First-principles data

| compound | space group | system | lab value | theory | V/N [Å³/atom] |
|---|---|---|---|---|---|
| tetragonal LaAuZnAl$_{2}$ | I$\bar{4}$m2 | - | - | BLYP | 22.0 |
| rhombohedral ordered Mg$_{0.5}$Hg$_{0.25}$Zn$_{0.25}$S | R3m | - | - | PET-MAD-S 1.6+D3(BJ) (machine-learned potential) | 22.4 |
| open-framework Si (Si24) | Cmcm | -0.8% uniaxial strain along [010] | unstrained Si (Fd-3m): volume = 20.02 Å³/atom (298 K, diffraction) | BEEF-vdW | 21.8 |
| Ca2Rh3Mg | R-3m | - | - | BEEF-vdW | 19.3 |
| Cu2WNbTa2 | #65 | - | - | hybrid DFT (HSE06) | 15.7 |
| ZnCuAl | Ama2 | - | - | r2SCAN+SOC | 13.4 |
| trigonal Y$_{2}$ZnGa$_{3}$ | P3m1 | - | - | DFT (PBEsol) | 19.4 |
| orthorhombic Li$_{3}$Lu$_{2}$ScPt$_{3}$Ge$_{3}$ | Imm2 | - | - | PBE0-1/3+SOC | 15.9 |
| ScGaAl2N4 | Cmmm | +2.4% uniaxial strain along [100] | - | DFT (r2SCAN) | 9.5 |
| trigonal MgBe$_{7}$S$_{5}$Se$_{3}$ | P3m1 | - | - | hybrid DFT (HSE06) | 16.3 |
| tetragonal NiPdAu$_{2}$Sn$_{8}$ | I4/mmm | - | - | BEEF-vdW | 24.9 |
| A15 Nb$_{3}$Au | - | +1.5% isotropic strain within the (111) plane | unstrained Nb3Au (Pm-3n): volume = 17.66 Å³/atom (diffraction) | hybrid DFT (HSE06) | 17.8 |